First-principles data

formula, symmetry, theory, remark, result, experiment
FeGe(OH)6, P1, B3LYP, -, B_0 73 GPa, "FeGe(OH)6 (tetragonal stottite, P42/n): bulk modulus = 78.4 GPa (single crystal, 300 K, high-pressure single-crystal X-ray diffraction)"
YbVO4, I41/amd, vdW-DF-cx, -, net spin moment 0.17 Bohr magnetons per atom, -
Ag8SiS6, Pna21, SCAN, it relaxed far from the starting structure, unit-cell parameter a 15.035 Å; unit-cell edge length b 7.458 Å; unit-cell edge length c 10.522 Å, "a = 15.024, b = 7.428, c = 10.533 Å (diffraction, on the paper's own axes)"
YGa, Cmcm, PBE+D3, -, unit-cell parameter a 4.287 Å; unit-cell edge length b 10.798 Å; unit-cell edge length c 4.026 Å, "a = 4.302, b = 10.86, c = 4.073 Å (on the paper's own axes)"